Calculated properties

According to MACE-MPA-0 (machine-learned potential), vacancy-ordered double perovskite Rb$_{2}$ZrCl$_{6}$ has a volume per atom of 32.3 Å³ per atom. Measurements on Rb2ZrCl6 (Fm-3m) find a volume of 29.29 Å³/atom (diffraction).